DFT results

Crystal & Space group & System & Functional & Volume per atom [Å3/atom] & expt. \\
\hline
RuGe2 & C2/m & +1% uniaxial strain along [100] & BLYP & 17.2 & - \\
trigonal HgMg3SeTe3 & P3m1 & - & PET-OMat-S (machine-learned potential) & 33.1 & - \\
wurtzite AlAs & - & - & PET-OMat-S+D3(BJ) (machine-learned potential) & 22.8 & AlAs (F-43m): volume 22.67 Å³/atom (diffraction) \\
tetragonal Hf4RuCo intermetallic & I422 & - & HSE03 & 18.9 & - \\
Cs5H3F2 & C2/m & -2.4% biaxial strain in the (001) plane & r2SCAN+D4 & 28.4 & - \\
tetragonal Hf5W intermetallic & P4/mmm & - & HISS & 21.7 & - \\
trigonal cadmium nitride (Cd3N2) & P-3m1 & - & DFT-PBEsol & 14.8 & - \\
trigonal Ca2CuZn6 intermetallic & P-3m1 & - & DFT-HSE06 & 18.9 & - \\